First-principles data

Lu₂Ir₅InB₂ (lutetium iridium indium boride) (P4/mbm, no. 127) by DFT (PBEsol) → V/N 14.4 A^3/atom
LiPt₂ intermetallic (R3̄m, no. 166) by r2SCAN meta-GGA → V/N 14.4 A^3/atom; vs experiment: LiPt2 (Fd-3m): volume 18.29 Å³/atom (diffraction)